How well do first-principles methods describe Ta4N5 (I4/m)?

Lattice constant a. Calculations give 6.866 Å with r²SCAN, 6.892 Å with GGA-PBE and 6.821 Å with GGA-PBEsol. Experiment gives 6.84 Å (tetragonal) and 6.835 Å.

Lattice constant c. Calculations give 4.295 Å with GGA-PBE, 4.259 Å with GGA-PBEsol and 4.269 Å with r²SCAN. Measurements give 4.272 Å and 4.241 Å (tetragonal).